DFT results

r2SCAN gives L10 FePt (at 3 GPa) an average volume per atom of 13.7 Å³ per atom. Experimentally, FePt (P4/mmm) at ambient pressure has a volume of 13.80 Å³/atom (diffraction).
r2SCAN gives SrCaZr2O6 (Imm2, #44) an effective mass of electrons of 0.74 m0.
PBE0-1/3 gives CsNa2Bi (Fm-3m) (on the lattice of CsNa2Sb) a calculated direct gap Eg,dir of 1.720 eV.
PET-OMAD-S (machine-learned potential) gives NbWRu6Si4 (I4/mmm, #139) ([001] axis strained uniaxially by -0.5%) an average volume per atom of 13.1 Å³ per atom.
r2SCAN gives AuMnO2 (C2/m, #12) (remark: not the ground state) an average distance from the Au site to its 2 nearest neighbors of 2.057 Å.
rVV10 predicts that InSbS4 (P2/m, #10) ([010] axis strained uniaxially by -1.5%) (remark: without LO-TO splitting) has a highest Γ-point phonon frequency of 315 cm^-1.
DD-r2SCANH predicts that ZnSiAsP (I212121, #24) has a calculated direct gap Eg,dir of 1.954 eV.
HSE06 predicts that CaSn4S5 (Immm, #71) has an average volume per atom of 24.5 Å³ per atom.